formula, symmetry, functional, volume [Å³ per atom], experiment
NbAl7Cu8O16, R-3m, B3LYP, 10.7, -
AgBa, Pnma, r2SCAN, 36.2, volume = 35.86 Å³/atom (diffraction)
Ga4CdRh5, P4/mmm, r2SCAN, 14.1, -
LiCu7In8Te16, I-4, HSEsol, 29.7, -